First-principles data

| Crystal | Symmetry | System | Method | Remark | Result | measured |
|---|---|---|---|---|---|---|
| Ba2 Co1 O2 Se2 Zn1 | P3m1 | same cell size and shape as Sr$_{2}$CoZnO$_{2}$Se$_{2}$ | LDA | - | electronic DOS in a window of about ±0.2 eV centered on the Fermi energy 0.352 states/eV per atom; electron spin polarization in an energy window around E$_{F}$ -74.46 %; largest atomic spin magnetic moment 2.213 Bohr magnetons | - |
| tetragonal SrTiO$_{3}$ | I4/mcm | +3.6% [110]/[001] shear strain | N12 | - | E(ε) − E(0) 4.675 meV atom⁻¹; shearing stress 3.937 GPa | - |
| Al2Pt | I4/mcm | - | r2SCAN | - | volume per atom 16.1 Å^3/atom | Al2Pt (Fm-3m): volume 17.20 Å³/atom (diffraction) |
| Mo4SiC2P | P-6m2 | - | PET-OMAD-S (machine-learned potential) | - | lowest Γ-point phonon frequency excluding acoustic modes (imaginary reported as negative) 93.71 cm⁻¹ | - |
| AlIrF6 | R-3 | - | r2SCAN | - | shear modulus (VRH average) 43.69 GPa; Young's modulus E in the Hill approximation 103.7 GPa; maximum phonon frequency at Γ (simulation cell) 674.7 cm⁻¹; enthalpy of mixing ΔH$_{mix}$ from the R$\bar{3}$c end members IrF$_{3}$ and AlF$_{3}$ 39.90 meV atom⁻¹; longitudinal wave velocity of the polycrystalline aggregate 4.301 km/s; v$_{t}$ (polycrystal) 2.670 km/s | - |
| S1 Se3 Zn4 | P3m1 | - | PBEsol | without LO-TO splitting | ω$_{max}$(Γ) 314 cm⁻¹ | - |
| Al1 Au2 F6 Na1 | R$\bar{3}$ | - | r2SCAN+rVV10 | - | volume per atom 12.5 Å^3/atom | - |
| As1 Au1 Ba2 | R3m | - | evGW0@r2SCAN | - | theoretical E$_{g}$ (direct) 1.202 eV | - |